Ti2CN (P-1), Si substituting for C (site 1 of 2), 1 in 6
functional: HSE12s
density of electronic states g(E) within roughly 0.4 eV on either side of the Fermi level: 0.258 states/eV per atom

AlV5 (Cmmm)
functional: vdW-DF2
V/N: 14.3 Å3/atom

NbRu6Ti (P4/mmm)
functional: r²SCAN
density of electronic states g(E) within roughly 0.4 eV on either side of the Fermi level: 1.126 states/eV per atom

La3PtRh2Sn3 (P-62m)
functional: PBEsol
V/N: 22.5 Å3/atom

Ni3AuInBi (P3m1), Hg substituting for In, 1 in 6
functional: PBEsol
density of electronic states g(E) within roughly 0.4 eV on either side of the Fermi level: 0.592 states/eV per atom

(1 1 0)-oriented Ag4Ca5Zn surface (P4/mmm), 5.2 Å film
functional: PBEsol
surface energy γ: 0.67 J/m^2

(11-20)-oriented HgSeTe4Zn4 surface (R3m), 8.6 Å film
functional: TM
theoretical bandgap energy: 1.57 eV

chalcopyrite CdSnP2 (I-42d), Pd substituting for Sn, 1 in 8
functional: r²SCAN
a: 5.933 Å
unit cell dimension c: 11.37 Å
mean dopant-site bond length (CN = 4): 2.328 Å
relative variation of the volume per atom: -1.962 %

Au2GaLaZn (I-4m2)
functional: PBEsol
E_f: -0.61 eV/atom

Co3IrNb2 (R-3m)
functional: r²SCAN
V/N: 13.3 Å3/atom

(0 1 0)-oriented Ca2GeZn3 surface (Pmc21), 7.7 Å film
functional: r²SCAN
remark: doubtful
density of electronic states g(E) within roughly 0.2 eV on either side of the Fermi level: 0.570 states/eV per atom

Cu2FeSiS4 (Pmn21), B substituting for Si, 1 in 4
functional: r²SCAN
energy of substitution: 1.02 eV

CHf4N5Zr2 (C2/m), neutral Hf vacancy, 36-atom cell, from the pure elements
functional: MS0
remark: doubtful: it includes the strain energy of another functional's geometry
E_form: 2.64 eV

(0 1 0)-oriented Rh3V2 surface (Immm), 7.1 Å film
functional: optB88-vdW
remark: doubtful: it includes the strain energy of another functional's geometry
surface energy γ: 2.91 J/m^2

(0 0 1)-oriented Al4CrHf surface (Pmma), 6.6 Å film
functional: PBEsol
density of electronic states g(E) within roughly 0.2 eV on either side of the Fermi level: 0.567 states/eV per atom
largest local spin magnetic moment μ_spin: 2.368 μ_B

FeNiPt2, thin film exposing the (100) face, about 9 Å thick
functional: PBEsol
net spin moment: 1.12 μB per atom

beta-GaSe
functional: RS-DDH
theoretical largest energy gap near the Fermi level: 1.983 eV
theoretical gap between the highest occupied and lowest unoccupied levels: 1.983 eV
experiment: band gap = 2.0 eV

ScAg8Zn4 (C2/m), neutral Zn-on-Ag antisite (14-fold site), 26-atom cell, from the pure elements
functional: HSE06
remark: doubtful: it includes the strain energy of another functional's geometry
E_form: -0.06 eV

Ge5Sn3 (P-4m2), neutral Ge vacancy (next to 4 Sn), 32-atom cell
functional: HSE06
density of electronic states g(E) within roughly 0.4 eV on either side of the Fermi level: 0.185 states/eV per atom

(0 1 0)-oriented MoTa surface (C2/m), 6.8 Å film
functional: PBEsol
WF: 4.77 eV

BaO6V2 (C2/m), neutral O vacancy (site 2 of 3), 27-atom cell
functional: PBEsol+U
net magnetic moment of the simulation cell (spin only): 2 μ_B
largest local spin magnetic moment μ_spin: 0.824 μ_B

Cs2PdH2 (Pnnm), (001) surface, 16.3 Å film
functional: LDA
ionization potential (IP): 3.26 eV

La3ZnCd2Ga9 (F222)
functional: r²SCAN
average nearest-neighbor distance around Cd (CN = 4): 2.679 Å

(0 1 0)-oriented Ni3Sb2Sn2 surface (Cm), 4.0 Å film
functional: PBEsol
theoretical bandgap energy: 0.00 eV